[r²SCAN] rock-salt SrS (space group Fm-3m): ν (Hill average) = 0.226, longitudinal sound velocity v_l (polycrystalline) = 5.256 km s⁻¹, isotropic aggregate V_S = 3.127 km s⁻¹, θ_D from elastic constants = 340.9 K
[GGA-PBEsol] alpha-CsCl (space group Pm-3m), at 1.5 GPa: ν (Hill average) = 0.266, longitudinal sound velocity v_l (polycrystalline) = 3.212 km s⁻¹, isotropic aggregate V_S = 1.815 km s⁻¹, θ_D from elastic constants = 190.2 K; vs observed: CsCl (CsCl structure, Pm-3m) at ambient pressure: longitudinal speed of sound = 2.839 km/s (polycrystal, derived from elastic constants and density, VRH average), Debye temperature = 174 K (calorimetric, near 0 K, low-temperature specific heat); CsCl (CsCl type, Pm-3m) at ambient pressure: transverse speed of sound = 1.594 km/s (286 K, Hill average from single-crystal constants, ultrasonic pulse); CsCl (cubic, Pm-3m) at ambient pressure: Poisson's ratio = 0.27 (293 K, polycrystal average from single-crystal data)
[GGA-PBE] cubic NiTiSi (space group F-43m, No. 216): ν (Hill average) = 0.252, longitudinal sound velocity v_l (polycrystalline) = 7.399 km s⁻¹, isotropic aggregate V_S = 4.260 km s⁻¹, θ_D from elastic constants = 578.1 K, harmonic average of the effective mass of holes over crystal directions = 1.115 mₑ
[GGA-PBEsol] rock salt strontium monoselenide: ν (Hill average) = 0.235, longitudinal sound velocity v_l (polycrystalline) = 4.268 km s⁻¹, isotropic aggregate V_S = 2.511 km s⁻¹, θ_D from elastic constants = 267.1 K
[LDA] rock salt baria (space group Fm-3m, No. 225): ν (Hill average) = 0.296, longitudinal sound velocity v_l (polycrystalline) = 4.736 km s⁻¹, isotropic aggregate V_S = 2.549 km s⁻¹, θ_D from elastic constants = 310.4 K; vs observed: Poisson's ratio = 0.297 (rock salt, 298 K, adiabatic, Hill average of single-crystal constants, ultrasonic pulse), longitudinal speed of sound = 4.528 km/s (rock salt, 296 K, adiabatic, Hill average of single-crystal constants, ultrasonic pulse), transverse speed of sound = 2.43 km/s (rock salt, 298 K, adiabatic, Hill average of single-crystal constants, ultrasonic pulse), Debye temperature = 291 K (NaCl type, from elastic constants)
[GGA-PBEsol] A15 AuZr3: ν (Hill average) = 0.300, longitudinal sound velocity v_l (polycrystalline) = 4.652 km s⁻¹, isotropic aggregate V_S = 2.486 km s⁻¹, θ_D from elastic constants = 303.5 K
[PET-OMAD-S (machine-learned potential)] zinc-blende BeS (space group F-43m): ν (Hill average) = 0.224, longitudinal sound velocity v_l (polycrystalline) = 8.550 km s⁻¹, isotropic aggregate V_S = 5.098 km s⁻¹, θ_D from elastic constants = 694.3 K
[GGA-PBEsol] antifluorite disodium selenide (space group Fm-3m, No. 225), pressurized to 1 GPa: ν (Hill average) = 0.276, longitudinal sound velocity v_l (polycrystalline) = 4.273 km s⁻¹, isotropic aggregate V_S = 2.377 km s⁻¹, θ_D from elastic constants = 270.2 K
[GGA-PBEsol] rock-salt ZrN (space group Fm-3m): ν (Hill average) = 0.253, longitudinal sound velocity v_l (polycrystalline) = 8.069 km s⁻¹, isotropic aggregate V_S = 4.638 km s⁻¹, θ_D from elastic constants = 673.8 K; vs observed: Poisson's ratio = 0.25, Debye temperature = 515 K (calorimetric, heat capacity)
[GGA-PBEsol] cubic NbW (space group Pm-3m, No. 221): ν (Hill average) = 0.343, longitudinal sound velocity v_l (polycrystalline) = 5.146 km s⁻¹, isotropic aggregate V_S = 2.515 km s⁻¹, θ_D from elastic constants = 330.7 K
[PET-OMAD-S (machine-learned potential)] cubic potassium iodide (space group Fm-3m, No. 225): ν (Hill average) = 0.307, longitudinal sound velocity v_l (polycrystalline) = 2.464 km s⁻¹, isotropic aggregate V_S = 1.300 km s⁻¹, θ_D from elastic constants = 123.5 K; vs observed: Poisson's ratio = 0.3, longitudinal speed of sound = 2.496 km/s (NaCl structure, polycrystal, derived from elastic constants and density, VRH average), transverse speed of sound = 1.375 km/s (rock salt, single crystal, 300 K, Hill average of single-crystal constants, ultrasonic pulse), Debye temperature = 132 K (limit as T approaches 0 K)
[GGA-PBEsol] ZnTe (space group F-43m): ν (Hill average) = 0.299, longitudinal sound velocity v_l (polycrystalline) = 3.830 km s⁻¹, isotropic aggregate V_S = 2.050 km s⁻¹, θ_D from elastic constants = 224.8 K; vs observed: Poisson's ratio = 0.31, longitudinal speed of sound = 3.8 km/s (298 K), Debye temperature = 222 K
[GGA-PBEsol] rhombohedral copper aluminium ditelluride (space group R-3m, No. 166): ν (Hill average) = 0.395
[GGA-PBEsol] B1 common salt: ν (Hill average) = 0.254, longitudinal sound velocity v_l (polycrystalline) = 4.627 km s⁻¹, isotropic aggregate V_S = 2.656 km s⁻¹, θ_D from elastic constants = 314.0 K; vs observed: Poisson's ratio = 0.25 (cubic, polycrystal, 293 K), longitudinal speed of sound = 4.6 km/s (halite), transverse speed of sound = 2.612 km/s (rock salt, 300 K, Hill average of measured single-crystal constants, ultrasonic pulse), Debye temperature = 321 K (from elastic constants at 4.2 K)
[GGA-PBEsol] cubic gold diantimonide (space group Pa-3, No. 205), pressurized to 8 GPa: ν (Hill average) = 0.377, longitudinal sound velocity v_l (polycrystalline) = 4.021 km s⁻¹, isotropic aggregate V_S = 1.784 km s⁻¹, θ_D from elastic constants = 211.1 K; vs observed: AuSb2 (Pa-3) at ambient pressure: Debye temperature = 152 K (from 197Au recoil-free fraction, Mössbauer recoil-free fraction)
[GGA-PBEsol] rock salt potassium fluoride: ν (Hill average) = 0.272, longitudinal sound velocity v_l (polycrystalline) = 4.752 km s⁻¹, isotropic aggregate V_S = 2.660 km s⁻¹, θ_D from elastic constants = 333.2 K; vs observed: Poisson's ratio = 0.28, longitudinal speed of sound = 4.63 km/s (rock salt, 300 K, Hill average of single-crystal constants, ultrasonic pulse), transverse speed of sound = 2.609 km/s (rock salt, 298 K, Hill average of single-crystal constants, ultrasonic pulse), Debye temperature = 336 K (cubic)
[GGA-PBEsol] cubic scandium(III) nitride: ν (Hill average) = 0.190, longitudinal sound velocity v_l (polycrystalline) = 9.981 km s⁻¹, isotropic aggregate V_S = 6.174 km s⁻¹, θ_D from elastic constants = 908.1 K; vs observed: Debye temperature = 721 K
[GGA-PBEsol] A15 Mo3Si (space group Pm-3n): ν (Hill average) = 0.279, longitudinal sound velocity v_l (polycrystalline) = 7.066 km s⁻¹, isotropic aggregate V_S = 3.911 km s⁻¹, θ_D from elastic constants = 533.2 K; vs observed: Debye temperature = 450 K
[GGA-PBEsol] Ag (space group Fm-3m): ν (Hill average) = 0.365, longitudinal sound velocity v_l (polycrystalline) = 3.917 km s⁻¹, isotropic aggregate V_S = 1.806 km s⁻¹, θ_D from elastic constants = 237.3 K; vs observed: Poisson's ratio = 0.37 (fcc), longitudinal speed of sound = 3.6 km/s (approximate), transverse speed of sound = 1.61 km/s (polycrystal, 295 K), Debye temperature = 227.3 K (compiled low-temperature limit)
[GGA-PBEsol] cubic boron nitride (space group F-43m, No. 216), pressurized to 10 GPa: ν (Hill average) = 0.136, longitudinal sound velocity v_l (polycrystalline) = 16.37 km s⁻¹, isotropic aggregate V_S = 10.63 km s⁻¹, θ_D from elastic constants = 1940 K; vs observed: BN (F-43m): Poisson's ratio = 0.12 (single crystal, dense-aggregate value from single-crystal elastic constants); BN (zinc blende, F-43m) at ambient pressure: longitudinal speed of sound = 16000 m/s (orientational average, inelastic X-ray scattering); BN (zincblende, F-43m) at ambient pressure: transverse speed of sound = 10780 m/s, or 10.78 km/s (orientational average, from measured elastic moduli), Debye temperature = 1700 K
[GGA-PBEsol] zinc blende boron monophosphide, +1.12% shear deformation between [110] and [001]: ν (Hill average) = 0.135, longitudinal sound velocity v_l (polycrystalline) = 11.35 km s⁻¹, isotropic aggregate V_S = 7.372 km s⁻¹, θ_D from elastic constants = 1065 K; vs observed: unstrained BP (F-43m): Poisson's ratio = 0.19, Debye temperature = 985 K
[GGA-PBEsol] zinc blende cadmium monosulfide (space group F-43m, No. 216): ν (Hill average) = 0.370, longitudinal sound velocity v_l (polycrystalline) = 4.188 km s⁻¹, isotropic aggregate V_S = 1.899 km s⁻¹, θ_D from elastic constants = 219.0 K; vs observed: CdS (P63mc): Poisson's ratio = 0.38, longitudinal speed of sound = 4.5 km/s (single crystal, 300 K, piezoelectrically active mode), transverse speed of sound = 1.8 km/s (300 K), Debye temperature = 215 K (from elastic constants, low-temperature limit, T = 0)
[GGA-PBEsol] sulvanite NbCu3Te4 (space group P-43m, No. 215): ν (Hill average) = 0.230, longitudinal sound velocity v_l (polycrystalline) = 3.231 km s⁻¹, isotropic aggregate V_S = 1.912 km s⁻¹, θ_D from elastic constants = 215.2 K
[WC] body-centered cubic elemental rubidium (remark: doubtful): ν (Hill average) = 0.313; vs observed: Poisson's ratio = 0.352 (Voigt-Reuss-Hill average of measured elastic constants)
[GGA-PBE] rock salt sodium bromide: ν (Hill average) = 0.257, longitudinal sound velocity v_l (polycrystalline) = 3.331 km s⁻¹, isotropic aggregate V_S = 1.905 km s⁻¹, θ_D from elastic constants = 208.5 K; vs observed: Poisson's ratio = 0.27 (single crystal, 300 K, isotropic average of handbook single-crystal elastic constants), longitudinal speed of sound = 3.33 km/s (rock salt, 300 K, Hill average of single-crystal elastic constants, ultrasonic pulse), transverse speed of sound = 1.912 km/s (rock salt, 300 K, Hill average of single-crystal elastic constants, ultrasonic pulse), Debye temperature = 225 K (cubic, single crystal)
[GGA-PBE] cubic rubidium bromide (space group Fm-3m, No. 225), in the RbI lattice: ν (Hill average) = 0.151, longitudinal sound velocity v_l (polycrystalline) = 1.817 km s⁻¹, isotropic aggregate V_S = 1.165 km s⁻¹, θ_D from elastic constants = 101.7 K; vs observed: unstrained RbBr (NaCl structure, Fm-3m): Poisson's ratio = 0.298 (polycrystal, 298 K, Voigt-Reuss-Hill average of single-crystal constants, from single-crystal elastic constants), longitudinal speed of sound = 2.587 km/s (polycrystal, derived from elastic constants and density, VRH average), transverse speed of sound = 1.382 km/s (polycrystal, derived from elastic constants and density, VRH average); unstrained RbBr (phase not stated): Debye temperature = 130 K (100 to 300 K, calorimetric, chosen to fit specific heat at 100-300 K)
[r2SCAN+rVV10] cubic potassium metatantalate: ν (Hill average) = 0.237, longitudinal sound velocity v_l (polycrystalline) = 7.518 km s⁻¹, isotropic aggregate V_S = 4.412 km s⁻¹, θ_D from elastic constants = 624.4 K; vs observed: Poisson's ratio = 0.27, Debye temperature = 594 K (cubic perovskite, from elastic constants)
[GGA-PBEsol] cubic Zn3CdO4 (space group P-43m, No. 215): ν (Hill average) = 0.396, longitudinal sound velocity v_l (polycrystalline) = 5.383 km s⁻¹, isotropic aggregate V_S = 2.231 km s⁻¹, θ_D from elastic constants = 321.6 K
[PET-OMAD-S (machine-learned potential)] rock salt silver monobromide: ν (Hill average) = 0.413, longitudinal sound velocity v_l (polycrystalline) = 3.044 km s⁻¹, isotropic aggregate V_S = 1.172 km s⁻¹, θ_D from elastic constants = 139.4 K; vs observed: Poisson's ratio = 0.397 (NaCl type, polycrystal, Voigt average from single-crystal elastic constants), longitudinal speed of sound = 3.06 km/s (low temperature, LA phonon velocity near zone centre), Debye temperature = 150 K
[LDA] cubic boron monoarsenide (space group F-43m, No. 216): ν (Hill average) = 0.154, empirically predicted hardness H_V = 20.01 GPa, longitudinal sound velocity v_l (polycrystalline) = 7.805 km s⁻¹, isotropic aggregate V_S = 4.991 km s⁻¹, θ_D from elastic constants = 687.8 K; vs observed: Poisson's ratio = 0.22 (cubic), Knoop hardness = 19 GPa, Debye temperature = 800 K (zincblende)
[GGA-PBEsol] orthorhombic Ta2CSi (space group Pmm2, No. 25): ν (Hill average) = 0.314, longitudinal sound velocity v_l (polycrystalline) = 5.282 km s⁻¹, isotropic aggregate V_S = 2.749 km s⁻¹, θ_D from elastic constants = 378.5 K
[PET-OMAD-S (machine-learned potential)] cubic mercury(II) telluride (space group F-43m, No. 216): ν (Hill average) = 0.392, longitudinal sound velocity v_l (polycrystalline) = 2.502 km s⁻¹, isotropic aggregate V_S = 1.056 km s⁻¹, θ_D from elastic constants = 109.0 K; vs observed: Poisson's ratio = 0.344 (isotropic average of measured elastic constants), longitudinal speed of sound = 2.76 km/s (298 K), Debye temperature = 142 K (zinc blende, from elastic constants)